Simulation summary

When a nickel substitutional on copper (Ni_Cu) in AgCuAl₆ in Pmmm (1 of 4 replaced) is calculated with vdW-DF (remark: doubtful), the density of electronic states g(E) within roughly 0.4 eV on either side of the Fermi level is 0.321 states/eV per atom. When TaWMo₂ in Fm-3m is calculated with GGA-PBE, the density of electronic states g(E) within roughly 0.4 eV on either side of the Fermi level is 0.476 states/eV per atom. We ran GGA-PBEsol on Ta₃Nb₂C₅ in C2/m and found that its density of electronic states g(E) within roughly 0.4 eV on either side of the Fermi level is 0.333 states/eV per atom. We ran r²SCAN on the neutral phosphorus self-interstitial (Pᵢ) in antifluorite diiridium phosphide (periodic cell with 24 atoms) and found that its density of electronic states g(E) within roughly 0.4 eV on either side of the Fermi level is 0.221 states/eV per atom. When NbSiC2 in R3m is calculated with GGA-PBEsol, the density of electronic states g(E) within roughly 0.4 eV on either side of the Fermi level is 0.402 states/eV per atom. We ran optB86b-vdW on a silicon substitutional on aluminum (Si_Al) in Mo₆PtAl in Pm-3 (1 of 4 replaced) and found that its density of electronic states g(E) within roughly 0.4 eV on either side of the Fermi level is 0.666 states/eV per atom. When dicobalt silicide in Pnma is calculated with LDA, the density of electronic states g(E) within roughly 0.4 eV on either side of the Fermi level is 0.995 states/eV per atom, the spin polarization around the Fermi energy is -15.85 % and the max. atomic spin moment ms is 0.495 μ_B. We ran GGA-PBEsol on neutral copper at an interstitial site (Cuᵢ) in tin ditelluride in I4₁/amd (periodic cell with 24 atoms) and found that its density of electronic states g(E) within roughly 0.4 eV on either side of the Fermi level is 0.608 states/eV per atom. In the lab, FeB (Pnma) shows an ordered moment of 1.1 μB (for Fe, 4 K, magnetisation). When iron monoboride in Pnma is calculated with GGA-PBE, the density of electronic states g(E) within roughly 0.4 eV on either side of the Fermi level is 0.760 states/eV per atom, the spin polarization around the Fermi energy is -65.30 % and the max. atomic spin moment ms is 1.178 μ_B. When a neutral vacancy on the carbon sublattice (V_C) (site 4 of 4) in Sn₅C₄Ge in Cm (periodic cell with 30 atoms) is calculated with r²SCAN, the density of electronic states g(E) within roughly 0.4 eV on either side of the Fermi level is 0.213 states/eV per atom. We ran PW91 on a neutral vacancy on the carbon sublattice (V_C) in Si₄Ge₃C in P-43m (periodic cell with 32 atoms) and found that its density of electronic states g(E) within roughly 0.4 eV on either side of the Fermi level is 0.219 states/eV per atom. When a lead substitutional on aluminum (Pb_Al) in Ti₂CuAl in P4/mmm (doped with 25% lead) is calculated with LAK, the density of electronic states g(E) within roughly 0.4 eV on either side of the Fermi level is 0.964 states/eV per atom. When CaMgHf₂P₄ in P4/mmm is calculated with r²SCAN+D3(BJ) (remark: doubtful), the density of electronic states g(E) within roughly 0.4 eV on either side of the Fermi level is 0.231 states/eV per atom. We ran LAK on Ta₃Hf₂C₅ in I4/mmm and found that its density of electronic states g(E) within roughly 0.4 eV on either side of the Fermi level is 0.252 states/eV per atom. When a palladium substitutional on copper (Pd_Cu) in copper gallium telluride in R3m (1 of 7 replaced) is calculated with GGA-PBEsol, the density of electronic states g(E) within roughly 0.4 eV on either side of the Fermi level is 0.243 states/eV per atom. When a neutral vacancy on the germanium sublattice (V_Ge) in TiGeSi in Fdd2 (periodic cell with 36 atoms) is calculated with vdW-DF-C09, the density of electronic states g(E) within roughly 0.4 eV on either side of the Fermi level is 0.456 states/eV per atom. We ran GGA-PBE on neutral carbon at an interstitial site (Cᵢ) in titanium nitride (periodic cell with 32 atoms) and found that its density of electronic states g(E) within roughly 0.4 eV on either side of the Fermi level is 0.385 states/eV per atom. When a neutral phosphorus antisite on the boron site (P_B) (site 2 of 2) in Ga₄B₂P₅Sb in P3m1 (periodic cell with 36 atoms) is calculated with GGA-PBE, the density of electronic states g(E) within roughly 0.4 eV on either side of the Fermi level is 0.134 states/eV per atom. We ran GGA-PBEsol on tin carbide in P3m1 and found that its density of electronic states g(E) within roughly 0.4 eV on either side of the Fermi level is 0.112 states/eV per atom. When neutral boron at an interstitial site (Bᵢ) in iron disilicide in P4/mmm (periodic cell with 24 atoms) is calculated with GGA-PBEsol, the density of electronic states g(E) within roughly 0.4 eV on either side of the Fermi level is 0.445 states/eV per atom and the max. atomic spin moment ms is 0.000 μ_B. When diiron phosphide in P-62m is calculated with GGA-PBEsol (remark: doubtful), the density of electronic states g(E) within roughly 0.4 eV on either side of the Fermi level is 1.011 states/eV per atom and the spin polarization around the Fermi energy is -37.39 %. We ran LDA on Sb substituting for Ir in IrO2 in P42/mnm (1 in 8) and found that its density of electronic states g(E) within roughly 0.4 eV on either side of the Fermi level is 0.422 states/eV per atom. We ran GGA-PBEsol on a neutral vacancy on the lanthanum sublattice (V_La) in anti-ThCr2Si2-type La₂BiO₂ (periodic cell with 25 atoms) (remark: doubtful) and found that its density of electronic states g(E) within roughly 0.4 eV on either side of the Fermi level is 0.288 states/eV per atom. We ran r²SCAN on a neutral vacancy on the silicon sublattice (V_Si) (next to 1 Mo, 5 Si and 4 W) in WMoSi₄ in P4/mmm (periodic cell with 24 atoms) and found that its density of electronic states g(E) within roughly 0.4 eV on either side of the Fermi level is 0.328 states/eV per atom.